| crystal | space group | case | functional | remark | result | observed |
|---|---|---|---|---|---|---|
| hexagonal Bi1 Cu4 In1 | P-6m2 | - | PET-OMat-S (machine-learned potential) | - | energy of formation 0.24 eV per atom | - |
| cubic copper | Fm-3m | - | PBE | - | volume 12.2 Å³ per atom | volume 11.83 Å³/atom (diffraction) |
| cubic Ba2 Ca1 Ir1 O6 | Fm-3m | - | LAK | doubtful: it includes the strain energy of another functional's geometry | energy of formation -2.45 eV per atom | - |
| orthorhombic Al3 As4 Ga1 | Amm2 | (100) plane strained biaxially by -1.2% | GFN1-xTB (tight binding) | without LO-TO splitting | top optical phonon 351 cm⁻¹ | - |
| Mg4HfZrO8 | C2/m | - | MACE-MPA-0 (machine-learned potential) | without LO-TO splitting | top optical phonon 639 cm⁻¹ | - |
| orthorhombic Ba1 Cu1 F4 | Cmc2_1 | (001) plane strained biaxially by +1.5% | rSCAN | - | net moment 0.17 μB per atom | - |
| tetragonal Ba1 Ca1 O6 Sn2 | P4/mmm | - | PBE | - | energy of formation -2.13 eV per atom | - |
| NiAs-type molybdenum mononitride | - | - | PBEsol | - | density of states within about 0.2 eV of the Fermi level 0.790 states/eV per atom | - |
| cubic Hf2 K1 La1 O6 | Fm-3m | - | MACE-MPA-0 (machine-learned potential) | - | energy of formation -3.37 eV per atom | - |
| Sr5Ti4CrO15 | Cmmm | - | PBE+U | - | volume 12.2 Å³ per atom | - |
| tetragonal B1 Cd2 La1 Ru2 | P4/mmm | (001) plane strained biaxially by +4.5% | LDA | - | volume 18.5 Å³ per atom | - |
| tetragonal dimanganese arsenide | P4/nmm | - | PBEsol | - | density of states within about 0.2 eV of the Fermi level 0.607 states/eV per atom; spin polarisation near the Fermi level -30.42 %; largest spin moment on one atom 2.894 μB | ordered moment 3.5 μB (for Mn, neutron powder diffraction) |
| rhombohedral Bi1 Ge2 Sb1 Te5 | R3m | - | r2SCAN+rVV10 | - | calculated smallest direct gap 0.259 eV | - |
| trigonal Hf1 Se3 Te1 Zr1 | P3m1 | -1.5% (0001) biaxial strain, out-of-plane dimension fixed | r2SCAN+D3(BJ) | - | density of states within about 0.2 eV of the Fermi level 0.162 states/eV per atom | - |
| tetragonal Ge1 Sc2 Se2 Te2 | I-4m2 | +1% strain applied along the [100] axis | PET-OMAD-S (machine-learned potential) | - | volume 25.8 Å³ per atom | - |
| hexagonal manganous sulfide | P6_3/mmc | - | PBEsol | - | largest spin moment on one atom 4.035 μB | MnS (α, Fm-3m): ordered moment 5 μB (for Mn, 4.2 K) |
| Zr2CIn MAX phase | - | - | PBEsol | - | bulk modulus 129 GPa | bulk modulus 127 GPa (MAX phase) |
| cubic trihafnium tetranitride | I-43d | - | r2SCAN | doubtful: it includes the strain energy of another functional's geometry | energy of formation -1.64 eV per atom | - |
| monoclinic Se1 Te3 Zr2 | Pm | - | LDA | - | density of states within about 0.4 eV of the Fermi level 0.274 states/eV per atom | - |
| orthorhombic In2 Ni3 Pd3 Sb2 | Pmm2 | - | LDA | - | energy of formation -0.17 eV per atom | - |
| rhombohedral Al1 Cd1 In1 O4 | R3m | -0.5% strain applied along the [0001] axis | PBEsol | - | lattice constant a 3.323 Å; lattice constant c 26.80 Å; density 6.185 g/cm³; mean distance to the nearest neighbour 1.992 Å; shortest distance from In to its first shell of neighbours 2.171 Å; longest distance from In to its first shell of neighbours 2.207 Å | - |
| cubic Ir1 Sc1 | Pm-3m | keeping the LuIr lattice | HSEsol | - | calculated band gap 0.00 eV | - |
| PbO | - | sheet | HSE03 | - | calculated band gap 3.52 eV | - |
| Na4Br3Cl | Pm-3m | at 1.5 GPa | LDA | - | mean electron mass 0.31 electron masses | - |
| A-type yttrium sesquioxide | P-3m1 | (11-20) plane strained biaxially by +1% | PBEsol | - | energy relative to the unstrained cell 1.509 meV/atom; mean in-plane stress, positive in tension 1.972 GPa | - |
| GaB3N3P | Cm | - | MACE-MPA-0+D3(BJ) (machine-learned potential) | without LO-TO splitting | top optical phonon 1050 cm⁻¹ | - |
| tetragonal Hf2 O9 Sn1 Sr3 | P4/mmm | +1.8% [110]/[001] shear strain | RPBE | - | mean electron mass 0.42 electron masses | - |
| Sc3AlN4 | R-3m | - | r2SCAN | - | energy of formation -1.95 eV per atom | - |
| trigonal N6 Nb1 Ti5 | P-3m1 | - | MACE-MPA-0 (machine-learned potential) | - | shear modulus (Hill average) 155.7 GPa; Young's modulus (Hill average) 388.7 GPa; elastic constant C11 456.8 GPa; elastic constant C12 142.3 GPa; elastic constant C13 178.8 GPa; elastic constant C33 402.3 GPa | - |
| hexagonal C4 Cr1 Ti6 Zr1 | P-6m2 | - | PBE | - | volume 13.1 Å³ per atom | - |
| monoclinic Hf1 N6 Ti5 | C2/m | (010) plane strained biaxially by +0.8% | LDA | - | volume 9.6 Å³ per atom | - |
| double perovskite MgLa2TiO6 | - | (001) plane strained biaxially by +1.5% | PET-MAD-S 1.6 (machine-learned potential) | - | volume 12.4 Å³ per atom | unstrained MgLa2TiO6 (P21/c): volume 12.10 Å³/atom (diffraction) |